We ran AK13 on Be2Cd2Se3S (space group Cm) and found that its ε$_{∞}$ (isotropic average) is 5.323 and its isotropically averaged refractive index n(λ → ∞) is 2.307. We ran r2SCAN+D3(BJ)-ATM on BaSrMgB$_{2}$S$_{6}$ (space group Cm, #8) (under biaxial strain of +1% in the (100) plane) and found that its ε$_{∞}$ (isotropic average) is 4.646 and its isotropically averaged refractive index n(λ → ∞) is 2.156. In the lab, KHO (orthorhombic) shows a refractive index of 1.497 (at 589 nm, greatest principal value). When KHO (space group Cmc2$_{1}$, #36) is calculated with DFT (LDA), the ε$_{∞}$ (isotropic average) is 2.536 and the isotropically averaged refractive index n(λ → ∞) is 1.592. We ran DFT (r2SCAN) on SnSi$_{2}$Ge$_{3}$N$_{8}$ (space group Pm, #6) and found that its ε$_{∞}$ (isotropic average) is 4.668 and its isotropically averaged refractive index n(λ → ∞) is 2.161. We ran DFT (PBEsol) on Ga$_{3}$Al$_{4}$As$_{7}$ (space group R3m, #160) (remark: doubtful) and found that its ε$_{∞}$ (isotropic average) is 11.23, its average κ$_{L}$ at room temperature is 29.64 W/(m K), its κ$_{ph}$(300 K) perpendicular to the c axis is 33.62 W/(m K), its κ$_{ph}$ ∥ c at room temperature is 21.67 W/(m K), its isotropic average of the lattice thermal conductivity tensor at room temperature in the absence of isotopic disorder is 29.92 W/(m K) and its isotropically averaged refractive index n(λ → ∞) is 3.351. When CsVOBrCl3 (space group P1) (-1% biaxial strain in the (100) plane) is calculated with r2SCAN+D3(BJ) (remark: doubtful), the ε$_{∞}$ (isotropic average) is 3.315 and the isotropically averaged refractive index n(λ → ∞) is 1.821. When CsRb$_{3}$Pt$_{2}$H$_{4}$ (space group Amm2, #38) is calculated with DFT (PBEsol) (remark: doubtful), the ε$_{∞}$ (isotropic average) is 5.104 and the isotropically averaged refractive index n(λ → ∞) is 2.259. We ran DFT (r2SCAN) on InMoO4F (space group C2/m) and found that its ε$_{∞}$ (isotropic average) is 2.915 and its isotropically averaged refractive index n(λ → ∞) is 1.707. In experiments on unstrained SnO2 (rutile, P42/mnm), the electronic permittivity is 3.92 (low temperature) and the refractive index is 2 (approximate). When alpha-PbO2-type SnO2 (space group Pbcn) (+2.4% biaxial strain in the (001) plane) is calculated with DFT (PBEsol) (remark: doubtful), the ε$_{∞}$ (isotropic average) is 5.040 and the isotropically averaged refractive index n(λ → ∞) is 2.245. When Ca$_{3}$HgF$_{8}$ (space group Pm$\bar{3}$m, #221) is calculated with DFT (PBEsol), the ε$_{∞}$ (isotropic average) is 2.594, the isotropically averaged refractive index n(λ → ∞) is 1.611 and the birefringence (n$_{e}$ − n$_{o}$) is 0.000. Experimentally, BaO (Fm-3m) has an electronic permittivity of 4 (298 K) and a refractive index of 1.98 (at 589 nm, made by fusion). When rock-salt BaO (space group Fm-3m) is calculated with AM05, the ε$_{∞}$ (isotropic average) is 4.201, the isotropically averaged refractive index n(λ → ∞) is 2.050 and the birefringence (n$_{e}$ − n$_{o}$) is 0.000. We ran r2SCAN+D3(BJ) on Zn$_{5}$S$_{2}$Se$_{2}$Te (space group R3m, #160) (remark: doubtful) and found that its ε$_{∞}$ (isotropic average) is 6.336 and its isotropically averaged refractive index n(λ → ∞) is 2.517. We ran DFT (r2SCAN) on Rb$_{2}$TaSBr$_{5}$ (space group I4mm, #107) and found that its ε$_{∞}$ (isotropic average) is 3.493, its isotropically averaged refractive index n(λ → ∞) is 1.869 and its birefringence (n$_{e}$ − n$_{o}$) is 0.001. In experiments on BeSe (F-43m), the electronic permittivity is 6.1. We ran HLE16 on BeSe (space group P42/mnm) and found that its ε$_{∞}$ (isotropic average) is 4.830, its isotropically averaged refractive index n(λ → ∞) is 2.198 and its birefringence (n$_{e}$ − n$_{o}$) is -0.018. Experimentally, ZrO2 (Fm-3m) has an electronic permittivity of 4.8 (cubic) and a refractive index of 2.15 (cubic, gemstone cubic zirconia). Experimentally, ZrO2 (baddeleyite, P21/c) has a size of the birefringence of 0.07 (single crystal, at 589 nm). We ran r2SCAN+D3(BJ)-ATM on cubic ZrO$_{2}$ and found that its ε$_{∞}$ (isotropic average) is 5.315, its isotropically averaged refractive index n(λ → ∞) is 2.305 and its birefringence (n$_{e}$ − n$_{o}$) is 0.000. When In$_{2}$AlGaSe$_{6}$ (space group P1, #1) is calculated with DFT (PBEsol) (remark: doubtful), the ε$_{∞}$ (isotropic average) is 8.111 and the isotropically averaged refractive index n(λ → ∞) is 2.848. When MgZnCl$_{4}$ (space group I$\bar{4}$, #82) is calculated with DFT (PBEsol), the ε$_{∞}$ (isotropic average) is 2.645, the isotropically averaged refractive index n(λ → ∞) is 1.626 and the birefringence (n$_{e}$ − n$_{o}$) is 0.018. We ran DFT (PBEsol) on LiSe (space group Cmce, #64) (remark: doubtful) and found that its ε$_{∞}$ (isotropic average) is 9.506 and its isotropically averaged refractive index n(λ → ∞) is 3.083. We ran DFT (PBEsol) on Sc$_{4}$GeO$_{8}$ (space group C2/m, #12) and found that its ε$_{∞}$ (isotropic average) is 4.442 and its isotropically averaged refractive index n(λ → ∞) is 2.108. We ran r2SCAN+D4 on Li2RbPSe3S (space group Cm) and found that its ε$_{∞}$ (isotropic average) is 4.303 and its isotropically averaged refractive index n(λ → ∞) is 2.074. When Sc$_{4}$Se$_{3}$STe$_{2}$ (space group C2, #5) (under biaxial strain of +1% in the (010) plane) is calculated with DFT (PBEsol) (remark: doubtful), the ε$_{∞}$ (isotropic average) is 11.79 and the isotropically averaged refractive index n(λ → ∞) is 3.433. We ran DFT (PBEsol) on Fr$_{2}$AgBiBr$_{6}$ (space group Fm$\bar{3}$m, #225) and found that its ε$_{∞}$ (isotropic average) is 5.566, its isotropically averaged refractive index n(λ → ∞) is 2.359 and its birefringence (n$_{e}$ − n$_{o}$) is 0.000. When CsScTe$_{2}$ (space group P6$_{3}$/mmc, #194) is calculated with DFT (PBEsol) (remark: doubtful), the ε$_{∞}$ (isotropic average) is 8.537 and the isotropically averaged refractive index n(λ → ∞) is 2.922. We ran DFT (PBEsol) on NaNb3O8 (space group C2/c) and found that its ε$_{∞}$ (isotropic average) is 5.483 and its isotropically averaged refractive index n(λ → ∞) is 2.341. Experiment gives GaAl2N3 (alloy, P63mc) a refractive index of 2.176 (film, in the basal plane, prism coupling at 632.8 nm). When GaAl$_{2}$N$_{3}$ (space group Imm2, #44) is calculated with r2SCAN+D3(BJ)-ATM, the ε$_{∞}$ (isotropic average) is 4.593 and the isotropically averaged refractive index n(λ → ∞) is 2.143. We ran DFT (r2SCAN) on Rb$_{2}$MgI$_{4}$ (space group I4/mmm, #139) and found that its ε$_{∞}$ (isotropic average) is 3.122, its isotropically averaged refractive index n(λ → ∞) is 1.767 and its birefringence (n$_{e}$ − n$_{o}$) is -0.027. When RbSrCaO$_{6}$I (space group R3, #146) is calculated with r2SCAN+D4, the ε$_{∞}$ (isotropic average) is 3.032, the isotropically averaged refractive index n(λ → ∞) is 1.741 and the birefringence (n$_{e}$ − n$_{o}$) is 0.024. We ran DFT (PBEsol) on Zn4Sb2IBr (space group I-4) (on the lattice of Zn4As2IBr) (remark: doubtful) and found that its ε$_{∞}$ (isotropic average) is 9.360 and its isotropically averaged refractive index n(λ → ∞) is 3.059. When Na3VS2Se2 (space group Cmm2) is calculated with DFT (r2SCAN), the ε$_{∞}$ (isotropic average) is 2.434 and the isotropically averaged refractive index n(λ → ∞) is 1.560. We ran r2SCAN+D3(BJ)-ATM on MgSc$_{2}$ZrO$_{6}$ (space group R3, #146) and found that its ε$_{∞}$ (isotropic average) is 4.144, its isotropically averaged refractive index n(λ → ∞) is 2.036 and its birefringence (n$_{e}$ − n$_{o}$) is -0.066. When CaZn2SeO6 (space group R3) is calculated with GAM, the ε$_{∞}$ (isotropic average) is 4.068, the isotropically averaged refractive index n(λ → ∞) is 2.017 and the birefringence (n$_{e}$ − n$_{o}$) is -0.034. We ran r2SCAN+D3(BJ)-ATM on Sr$_{3}$As$_{2}$O$_{8}$ (space group R$\bar{3}$m, #166) and found that its ε$_{∞}$ (isotropic average) is 3.167, its isotropically averaged refractive index n(λ → ∞) is 1.780 and its birefringence (n$_{e}$ − n$_{o}$) is 0.018.